Calculated properties

[DFT (PBE)] L12 Mn3Ir (Pm-3m): volume = 12.5 Å³/atom
[PBE0] ilmenite-type magnesium metastannate (R-3): volume = 11.2 Å³/atom
[r²SCANh] SrAgSF (P4/nmm): volume = 18.8 Å³/atom
[r2SCAN meta-GGA] Cm3NiPd2 (Pnma): volume = 22.2 Å³/atom
[r²SCAN+U+rVV10] Tl3MoCl5 (thallium molybdenum chloride) (Cmcm): volume = 28.0 Å³/atom
[r²SCAN+rVV10] LiDyS2 (lithium dysprosium sulfide) (R-3m): volume = 20.1 Å³/atom
[r2SCAN meta-GGA] calcium magnesium carbonate (R-3c): volume = 10.7 Å³/atom [measured: CaMg(CO3)2 (R-3): volume = 10.69 Å³/atom (diffraction)]
[DFT (PBE)] TiV2B (Cmcm): volume = 12.1 Å³/atom